blue gold (AuIn<sub>2</sub>), pressurized to 4 GPa by PET-OMat-S (machine-learned potential) → average volume per atom 23.2 A^3/atom; vs measured: AuIn2 (Fm-3m) at ambient pressure: volume = 22.91 Å³/atom (diffraction)
Rb [Im-3m, no. 229] by PBE → average volume per atom 91.0 A^3/atom; vs measured: volume = 88.56 Å³/atom (90 K, diffraction)
zinc-blende GaP, biaxial ε<sub>∥</sub> = -1.5%, (001) plane by rSCAN → average volume per atom 20.2 A^3/atom; vs measured: unstrained GaP (F-43m): volume = 20.24 Å³/atom (diffraction)
zinc-blende CdTe, biaxial ε<sub>∥</sub> = +3%, (001) plane by PBEsol → average volume per atom 34.8 A^3/atom; vs measured: unstrained CdTe (F-43m): volume = 34.01 Å³/atom (diffraction)
D022 TiAl<sub>3</sub> [I4/mmm, no. 139] by PBEsol → average volume per atom 15.6 A^3/atom
B1 ScSe by LDA → average volume per atom 19.1 A^3/atom; vs measured: volume = 20.09 Å³/atom (diffraction)
ordered Sc<sub>0.5</sub>Al<sub>0.5</sub>N [P3m1, no. 156], biaxial ε<sub>∥</sub> = -3%, (0001) plane by LAK → average volume per atom 12.2 A^3/atom
MgGeN<sub>2</sub> [P3m1, no. 156] by PET-MAD-S 1.6 (machine-learned potential) → average volume per atom 12.0 A^3/atom
MgBe2N2 [P-3m1] by PBEsol → average volume per atom 7.7 A^3/atom; vs measured: volume = 7.70 Å³/atom (diffraction)
MgGeS3 [R-3] by PET-OMAD-S (machine-learned potential) → average volume per atom 18.7 A^3/atom
antifluorite K<sub>2</sub>Se [Fm-3m, no. 225] by PBEsol → average volume per atom 36.9 A^3/atom; vs measured: volume = 37.69 Å³/atom (diffraction)
CuAu-ordered GaP<sub>0.5</sub>As<sub>0.5</sub> by PET-OMAD-S (machine-learned potential) → average volume per atom 21.4 A^3/atom